Simulation summary

## Ru2LaKO6 [#38], (001) in-plane biaxial strain of +3.6%
r2SCAN results
strain energy: 33.49 meV/atom
average in-plane stress (σxx + σyy)/2 (tensile > 0): 11.77 GPa

## corundum-type Ga2O3, under uniaxial strain of +2% in the [0001] direction
PET-OMAD-S (machine-learned potential) results
strain energy: 3.276 meV/atom
uniaxial stress (+ tensile, − compressive): 5.361 GPa

## SrSi2 [#191]
PBEsol results
atomic volume: 22 A^3/atom
experimental value: SrSi2 (P4332): volume = 23.04 Å³/atom (diffraction)

## Fe2Co3Pt3 [P-4m2]
EAM (force field) results
remark: without LO-TO splitting
highest optical phonon frequency at Γ: 259 cm⁻¹

## Mo4S3Te5 [Cm], -3.6% uniaxial strain along [010], other dimensions held
optB88-vdW results
electron effective mass: 0.63 m₀

## Rh2CuN2Cl2 [#160], (11-20) in-plane biaxial strain of +1.5%
PBEsol results
strain perpendicular to the (11-20) plane: -1.380 %

## ordered GaTe0.5Se0.5 [#160], (0001) in-plane biaxial strain of -2.4%
r2SCAN+D3(BJ) results
atomic volume: 27 A^3/atom

## spinel Co2ZnO4
r2SCAN results
net magnetization: 0.0 μB per atom

## GaIn2Se2S2 [#156], P = 4 GPa
r2SCAN+D3(BJ) results
average DOS within approximately ±0.2 eV of the Fermi level: 0.460 states/eV per atom

## Fe3InO6 [#146]
PET-OMat-S (machine-learned potential) results
lowest ω_opt(Γ) (< 0 if imaginary): 138.7 cm⁻¹

## PdN6H12O4 [#12]
rev-vdW-DF2 results
heat of formation: -0.4 eV/atom

## Sb2Te3, two-dimensional crystal, ε_biax = -1% in plane
r2SCAN results
strain energy: 1.692 meV/atom
mean normal membrane stress (tension positive): -0.869 N/m